Crystal; Symmetry; Case; Method; Remark; Highest optical phonon frequency at Γ [cm⁻¹]; experiment
Ag6 B1 Mg2; Fm-3m; -; DFT (PBEsol); without LO-TO splitting; 510; -
8H-SiC; P63mc; +3% uniaxial strain along [1-100], other dimensions held; r2SCAN meta-GGA; without LO-TO splitting; 947; unstrained SiC (3-layer polytype, F-43m): highest zone-centre phonon = 795 cm⁻¹ (Raman)
barium fluosilicate; Fm-3m; (001) plane strained biaxially by +4.5%, remaining dimensions unchanged; DFT (PBEsol); without LO-TO splitting; 667; -
Ba1 Mn2 P2; P-3m1; -; PET-OMat-S (machine-learned potential); without LO-TO splitting; 389; -
Cr2 Mn1 Ta1; F-43m; (111) plane strained biaxially by +2.4%, remaining dimensions unchanged; DFT (PBEsol); without LO-TO splitting; 264; -
ScZrZnCd; I4/mmm; -; HSE06 hybrid DFT; without LO-TO splitting; 246; -
beta-Ga2O3; C2/m; -; r2SCAN meta-GGA; without LO-TO splitting; 761; highest zone-centre phonon = 767.3 cm⁻¹ (beta, monoclinic, 293 K, polarized micro-Raman)
Ba3 Cu1 N2 O1; P4/mmm; -; HSE06 hybrid DFT; without LO-TO splitting; 644; -